DFT results

## gold, at 4 GPa
PBE results
volume: 17 Å³/atom
experimental value: Au (Fm-3m) at ambient pressure: volume 16.96 Å³/atom (diffraction)

## Ta2Nb2CN3 (I4/mmm), at 7.5 GPa
PBEsol results
volume: 10 Å³/atom

## tin(II) oxide (Cmc2₁, No. 36)
rev-vdW-DF2 results
volume: 18 Å³/atom
experimental value: volume 19.88 Å³/atom (diffraction)

## CuFeSe2 (P-42m), +3% biaxial strain in the (001) plane
PBEsol results
volume: 20 Å³/atom
experimental value: unstrained CuFeSe2 (P-42c): volume 21.12 Å³/atom (diffraction)

## Ag2CuO2 (R-3m)
RPBE results
volume: 13 Å³/atom

## half-Heusler ScPtSb
r²SCAN results
volume: 21 Å³/atom

## TaNbO₅ (Pm, No. 6), +1.6% biaxial strain in the (001) plane
PET-OMAD-S (machine-learned potential) results
volume: 14 Å³/atom

## Ti₃Co₃Ge₂Si (P-6, No. 174)
MACE-MPA-0 (machine-learned potential) results
volume: 14 Å³/atom

## rhombohedral tetraaluminium tricarbide (R-3m, No. 166), +2.4% uniaxial strain along [1-100]
PBE results
volume: 12 Å³/atom
experimental value: unstrained Al4C3 (R-3m): volume 11.42 Å³/atom (diffraction)

## 15R-carborundum
PET-OMAD-S (machine-learned potential) results
volume: 10 Å³/atom
experimental value: SiC (P3m1): volume 10.34 Å³/atom (diffraction)

## hexagonal dicobalt germanide (P6₃/mmc, No. 194), at 2 GPa
PET-MAD-S 1.6 (machine-learned potential) results
volume: 11 Å³/atom

## MnNi₃Ge₂ (Pnma, No. 62)
PBE results
volume: 13 Å³/atom